Simulation summary

Task: estimate the DFT (PBEsol) result for cubic WO<sub>3</sub> (-1% biaxial strain in the (001) plane).
Answer: energy relative to the unstrained cell 6.311 meV/atom and mean in-plane stress, positive in tension -7.248 GPa

Q: What does PET-MAD-S 1.6 (machine-learned potential) give for AgLiCl<sub>2</sub> (R-3m)?
A: The volume is 19.3 Å³/atom.

Q: What does PET-OMAD-S (machine-learned potential) give for Cu2CaSiTe4 (I-42m)?
A: The energy of formation is -0.34 eV/atom.

Q: What does PET-OMAD-S (machine-learned potential) give for In<sub>2</sub>Ga<sub>2</sub>Al<sub>3</sub>Sb<sub>7</sub> (I-4m2)?
A: The bulk modulus is 46 GPa.

Task: estimate the DFT (PBE) result for Tl<sub>6</sub>AsSbO<sub>6</sub> (Cm) (at 2 GPa).
Answer: lattice constant a 6.726 Å, lattice constant b 8.684 Å, lattice constant c 10.16 Å, density 8.666 g/cm³, mean distance to the nearest neighbour 2.202 Å and shortest distance from O to its first shell of neighbours 1.812 Å

Q: What does HSE06@PBE give for an atomically thin sheet of MgZnPI (+1% uniaxial strain in its plane, at right angles to a shortest lattice vector) (remark: doubtful)?
A: The ionization energy is 3.69 eV.

Task: estimate the PBE+D3(BJ) result for HfZr2S5Se (P3m1).
Answer: hole mass (harmonic mean over directions) 0.303 m_e, shear modulus (Hill average) 27.82 GPa, Young's modulus (Hill average) 67.51 GPa, elastic constant C11 136.5 GPa and elastic constant C12 26.58 GPa

Q: What does PET-OMat-S+D3(BJ) (machine-learned potential) give for In2SeS (R3m) (remark: without LO-TO splitting)?
A: The top optical phonon is 272 cm-1.

Q: What does r2SCAN meta-GGA give for Nd2CuO4 (I4/mmm) (+1.5% biaxial strain in the (001) plane, other dimensions held)?
A: The net moment is 0.82 μB/atom.

Task: estimate the PBE+D3(BJ) result for AlB<sub>3</sub>As<sub>4</sub> (Pmm2).
Answer: volume 19.1 Å³/atom

Task: estimate the r2SCAN meta-GGA result for Ti<sub>2</sub>RuNiSi<sub>2</sub> (P2<sub>1</sub>/m).
Answer: volume 13.7 Å³/atom

Task: estimate the DFT (PBEsol) result for Pt<sub>5</sub>Pd<sub>3</sub>Si<sub>8</sub> (Pm) (+2% uniaxial strain along [001]).
Answer: longest distance from Pt to its first shell of neighbours 2.942 Å and mean transverse strain -0.699 %

Task: estimate the r2SCAN meta-GGA result for Y4Mn9O17 (P1).
Answer: net moment 0.17 μB/atom

Task: estimate the DFT (PBE) result for ordered Sn<sub>0.75</sub>Ge<sub>0.25</sub>O<sub>2</sub> (P2).
Answer: mean electron mass 0.13 m_e

Task: estimate the DFT (PBEsol) result for Ta<sub>3</sub>WC<sub>4</sub> (P-1) (C2/m order with 42% unlike pairs).
Answer: density of states within about 0.4 eV of the Fermi level 0.322 states/eV per atom

Task: estimate the DFT (PBE) result for CoNiCu (P3m1).
Answer: density of states within about 0.2 eV of the Fermi level 1.001 states/eV per atom, mean Fermi velocity 3.171 10⁵ m/s, spin polarisation near the Fermi level -65.30 % and largest spin moment on one atom 1.589 μB

Q: What does DFT (PBE) give for CaCu<sub>2</sub>P<sub>2</sub> (I4/mmm)?
A: The density of states within about 0.2 eV of the Fermi level is 0.327 states/eV per atom.

Task: estimate the PBE+D2 result for Be<sub>3</sub>CS (P3m1) (remark: doubtful).
Answer: hole mass (harmonic mean over directions) 0.700 m_e

Q: What does DFT-LDA give for hcp Cd?
A: The density of states within about 0.2 eV of the Fermi level is 0.223 states/eV per atom and the mean Fermi velocity is 14.04 10⁵ m/s.

Task: estimate the DFT (PBE) result for NbW2Mo2 (Cm) (+3.6% biaxial strain in the (001) plane).
Answer: volume 17.0 Å³/atom

Task: estimate the PET-MAD-S 1.6 (machine-learned potential) result for CrCS (Pmn2<sub>1</sub>) (-0.5% uniaxial strain along [001]).
Answer: volume 11.0 Å³/atom

Q: What does vdW-DF-cx give for MgZnTe2 (R3m) (-1% uniaxial strain along [11-20])?
A: The volume is 31.8 Å³/atom.

Task: estimate the r2SCAN meta-GGA result for Si2GeSn (R3m) (-3.6% biaxial strain in the (0001) plane).
Answer: calculated band gap 0.00 eV

Q: What does PW91 give for ordered Ge<sub>0.75</sub>Si<sub>0.25</sub>O<sub>2</sub> (P2/m) (+1% biaxial strain in the (100) plane)?
A: The hole mass (harmonic mean over directions) is 1.432 m_e, the energy relative to the unstrained cell is 2.185 meV/atom and the mean in-plane stress, positive in tension is 4.091 GPa.

Task: estimate the DFT (PBEsol) result for ordered Ga<sub>0.5</sub>Al<sub>0.5</sub>N (F-43m).
Answer: energy relative to the R3m order 0.013 meV/atom

Q: What does DFT (PBEsol) give for WMoO6 (P21) (remark: doubtful)?
A: The hole mass (harmonic mean over directions) is 1.714 m_e.

Q: What does AM05 give for an atomically thin sheet of LiVI<sub>4</sub> (remark: not the ground state)?
A: The calculated band gap is 0.00 eV.

Q: What does DFT (PBE) give for an atomically thin sheet of MoSe<sub>2</sub> (-1% biaxial strain in its plane) (remark: without LO-TO splitting)?
A: The top optical phonon is 346 cm-1.

Task: estimate the DFT-LDA result for Pd<sub>3</sub>Cu (Cmmm) (on the lattice of Ni3Cu) (remark: doubtful).
Answer: mean Fermi velocity 4.687 10⁵ m/s

Task: estimate the r²SCAN+D3(BJ) result for hexagonal CdSe.
Answer: volume 28.4 Å³/atom
Experimentally, it has a volume of 28.05 Å³/atom (diffraction).

Task: estimate the PET-OMat-S (machine-learned potential) result for Mn3CoPdNi (P4mm).
Answer: volume 13.0 Å³/atom

Task: estimate the PET-MAD-S 1.6 (machine-learned potential) result for GaB<sub>6</sub>As<sub>5</sub>Sb<sub>2</sub> (R3m).
Answer: elastic constant C44 74.10 GPa, Poisson's ratio (Hill average) 0.192, Vickers hardness (empirical estimate) 12.92 GPa, longitudinal speed of sound in a polycrystal 6.375 km/s, transverse speed of sound in a polycrystal 3.935 km/s and elastic Debye temperature 511.2 K